YCo2In (space group Pmma) / r²SCAN with spin–orbit coupling / orbital magnetic moment of yttrium with spins along the a axis -0.012 μB / orbital magnetic moment of indium with spins along the a axis -0.002 μB / Y orbital magnetic moment (spin quantization axis along b) -0.018 μB / In orbital magnetic moment (spin quantization axis along b) 0.000 μB
Bi₂Te₂Se/SnS heterobilayer / HSE06 with a spin-orbit shift (remark: unreliable, as it has next to no gap) / calculated band gap of SnS 2.126 eV / calculated band gap of Bi₂Te₂Se 0.506 eV
V2CrPt8 (space group C2/m) / r2SCAN / (Vxx − Vyy)/Vzz at the V site 0.42
Mg2BrCl3 (space group R-3m), interstitial Cl, in the growth that favours it most / r²SCAN+rVV10 with HSE06 band edges / formation energy (charge +1, Fermi level at VBM) 1.38 eV
Ga2S3 (space group R-3m), holes / HSE06 with spin–orbit coupling / (S²σ/τ)_max at room temperature 32 ×10¹⁰ W/(m K² s) / (S²σ/τ)_max at T = 600 K 86 ×10¹⁰ W/(m K² s) / (S²σ/τ)_max at T = 900 K 130 ×10¹⁰ W/(m K² s)
CoPd₄Pt₃ (space group C2/m, #12) / r2SCAN / Co 3d PDOS per atom integrated over occupied states 7.5 / occupied Co 3d band centre relative to EF -2.67 eV / Pd 4d PDOS per atom integrated over occupied states 9.3 / occupied Pd 4d band centre relative to EF -2.82 eV / Pt 5d PDOS per atom integrated over occupied states 9.0 / occupied Pt 5d band centre relative to EF -3.20 eV
YFe₂Co (space group R3̄m, #166) / r²SCAN with spin–orbit coupling / m_orb(Fe) for M ∥ c 0.048 μB / orbital magnetic moment of iron with spins along the a axis 0.048 μB
calcium dihydrogen pyrophosphate (CaH₂P₂O₇) (space group C2/c, #15), evaluated at temperature T = 600 K / r2SCAN / median heat-carrier MFP 11 nm
amorphous W₀.₂₅O₀.₇₅, Mn_W defect / HSE06 (remark: this method missed its lab check; a learned potential made the glass; only 2 of 6 sites gave a value) / std. dev. over sites, vertical level vs. VBM, -3 → -4 0.08 eV
BaAl₂Ti₂O₈ (space group P3̄, #147), free carriers (electrons) / HSE06 with spin–orbit coupling (remark: The electrons are so heavy that they may hop rather than move in bands, which the calculation assumes) / S (900 K, doping 1e+18 cm⁻³) -876 μV/K / S (900 K, doping 1e+19 cm⁻³) -678 μV/K / S (900 K, doping 1e+20 cm⁻³) -479 μV/K / S (900 K, doping 1e+21 cm⁻³) -280 μV/K
CaFeP (space group P4/nmm, #129) / r²SCAN with spin–orbit coupling / m_orb(Fe) for M ∥ c 0.064 μB / orbital magnetic moment of iron with spins along the a axis 0.057 μB
CsOsOBr₄ (space group C2/m, #12), Mössbauer hyperfine parameters of 189Os / r²SCAN+rVV10 / quadrupole coupling eQV_zz at the Os site -26.82 mm/s / zz component of the Os electric-field-gradient tensor in its principal axis system -37.7 ×10²¹ V/m² / (Vxx − Vyy)/Vzz at the Os site 0.31
lanthanum orthovanadate (LaVO₄) (space group P2₁/c, #14), v_O defect, site multiplicity 4, Wyckoff letter e, coordinates 0.39 0.22 0.12 / r²SCAN with HSE06 band edges (remark: further charges may be stable) / no. of unpaired e⁻ (charge 0) 2
Co₂Pt (space group Immm, #71) / r²SCAN with spin–orbit coupling / magnetocrystalline anisotropy constant 6.04 MJ/m³ / magnetocrystalline anisotropy energy 0.71 meV per magnetic atom / anisotropy field 11 T / magnetic hardness parameter κ 2.05 / theoretical limit of the magnetic energy product (BH)_max 358 kJ/m³
CaCu2Au4 (space group I4/mmm), 197Au Mössbauer spectrum / r2SCAN / quadrupolar splitting for Au 2.08 mm/s / zz component of the Au electric-field-gradient tensor in its principal axis system 19.4 ×10²¹ V/m² / (Vxx − Vyy)/Vzz at the Au site 0.24
Mn2Rh3Pt4 (space group C2/m) / r2SCAN / zz component of the Mn electric-field-gradient tensor in its principal axis system -0.27 ×10²¹ V/m² / (Vxx − Vyy)/Vzz at the Mn site 0.60
Li₅MgAu₆ (space group P2/m, #10) / r2SCAN / (Vxx − Vyy)/Vzz at the Mg site 0.20
Co3Ni2Ir2 (space group C2/m) / r2SCAN / unsigned quadrupole coupling constant (QCC) of Ir 85.2 MHz / highest pure quadrupole resonance frequency of iridium 42.6 MHz
ScFeRu (space group Imma) / r²SCAN with spin–orbit coupling / orbital magnetic moment of iron with spins along the a axis 0.054 μB / orbital magnetic moment of ruthenium with spins along the a axis 0.011 μB / m_orb(Fe) for M ∥ c 0.051 μB / m_orb(Ru) for M ∥ c 0.022 μB
Y₃Ir₂PdAl₃ (space group P6̄2m, #189) / r2SCAN / zz component of the Ir electric-field-gradient tensor in its principal axis system 32.3 ×10²¹ V/m² / (Vxx − Vyy)/Vzz at the Ir site 0.00 / unsigned quadrupole coupling constant (QCC) of Ir 637 MHz / highest pure quadrupole resonance frequency of iridium 318 MHz
amorphous SiO2, Ni on Si's site / HSE06 (remark: this method missed its lab check; a learned potential made the glass; HSE06 spreads holes too much in silica; often inside a band) / std. dev. over sites, vertical level vs. VBM, 0 → +1 0.24 eV
CdC₄N₂H₄Cl₂ (space group C2/m, #12), p-type conduction / HSE06 with spin–orbit coupling / (S²σ/τ)_max at room temperature 17 ×10¹⁰ W/(m K² s) / (S²σ/τ)_max at T = 600 K 35 ×10¹⁰ W/(m K² s) / (S²σ/τ)_max at T = 900 K 45 ×10¹⁰ W/(m K² s)
Pd₃Au₃Zn₂ (space group P6̄2m, #189), Mössbauer hyperfine parameters of 197Au / r2SCAN / quadrupolar splitting for Au -0.72 mm/s / zz component of the Au electric-field-gradient tensor in its principal axis system -6.82 ×10²¹ V/m² / (Vxx − Vyy)/Vzz at the Au site 0.06
chromium diantimonide (CrSb₂) (space group P1̄, #2) / r2SCAN / formation energy from the elements 0.06 eV per atom
Ba(AsF₆)F (space group P1̄, #2), Pm_Ba defect / r²SCAN with HSE06 band edges (remark: 4f levels left out) / transition level (+/-) above Ev 4.19 eV / transition level (+/-) below Ec 2.19 eV
rhombohedral perovskite lanthanum aluminium oxide, Mg_Al–Sr_La pair / PBE0 (remark: the host may rearrange around Mg_Al–Sr_La(+2); the host may rearrange around Mg_Al–Sr_La(+1); a level of Mg_Al–Sr_La may be missing) / double donor level (2+/+) above Ev 0.49 eV
CuNiSnS₄ (space group Imma, #74) / r²SCAN with spin–orbit coupling / magnetocrystalline anisotropy constant 0.047 MJ/m³ / magnetocrystalline anisotropy energy 0.038 meV per magnetic atom
Ca₂AuGa₇ (space group P4mm, #99) / r2SCAN / zz component of the Au electric-field-gradient tensor in its principal axis system -20.1 ×10²¹ V/m² / (Vxx − Vyy)/Vzz at the Au site 0.00 / unsigned quadrupole coupling constant (QCC) of Au 265 MHz / highest pure quadrupole resonance frequency of gold 133 MHz
half-Heusler yttrium platinum antimonide, using the r²SCAN-relaxed structure / G0W0 from r²SCAN, plus r²SCAN's shift by spin-orbit coupling / calculated minimum vertical gap between the valence and conduction bands 0.35 eV; vs observed: band gap 0.16 eV (high-temperature resistivity)
NiPt8 (space group I4/mmm) / r²SCAN with spin–orbit coupling / m_orb(Ni) for M ∥ c 0.008 μB / orbital magnetic moment of nickel with spins along [110] 0.010 μB
Fe₂Rh₄ZnAl (space group P4/mmm, #123) / r²SCAN with spin–orbit coupling / magnetocrystalline anisotropy constant -0.058 MJ/m³ / magnetocrystalline anisotropy energy -0.019 meV per magnetic atom
cubic Bi₄Ge₃O₁₂(110) on cubic CdS(110) / r²SCAN+rVV10 with HSE06 band edges (remark: this method missed its lab check) / conduction band offset of Bi₄Ge₃O₁₂ with respect to CdS 1.50 eV